formula; symmetry; system; theory; result; observed
α-GeSe; -; 2D sheet, 2 layers thick; LDA; ionization potential 4.83 eV; GeSe (orthorhombic layered, Pnma): ionisation energy 5.48 eV (XPS)
rhombohedral ordered AlAs₀.₅Sb₀.₅; R3m; (112̄0) surface plane, 12.6 Å thick layer; optB88-vdW; CBM depth below vacuum 4.38 eV; -
trigonal InGaAlN₃; P3m1; substitutional Ge impurity at the Al site (Ge_{Al}), sublattice concentration 1/4; PBE; "a-axis length 3.314 angstrom; unit-cell parameter c 8.188 angstrom; average distance from the dopant site to its 4 nearest neighbors 1.992 angstrom; ΔV_atom/V_atom 1.799 %"; -
A15 Nb3Sn; Pm-3n; -; r2SCAN; electronic DOS in a window of about ±0.4 eV centered on the Fermi energy 1.123 states/eV per atom; -
orthorhombic In₂O₃; Pbcn; -; HSE06@PBE; "calculated widest gap in the density of states around E_F 2.416 eV; calculated energy gap between occupied and unoccupied states 2.416 eV"; In2O3 (Ia-3): optical gap 3.7 eV
monoclinic LuSc₅Ta₂O₁₄; C2; -; WC; calculated VBM–CBM gap 3.34 eV; -
β-Si3N4; P63/m; neutral N vacancy (site 1 of 2), 42-atom cell, Si-rich; MACE-MPA-0 (machine-learned potential); formation energy 2.50 eV; -
zinc-blende GaBi; F4̄3m; (110) surface plane, 6.7 Å thick layer; PBEsol; surface energy σ 0.43 J/m^2; -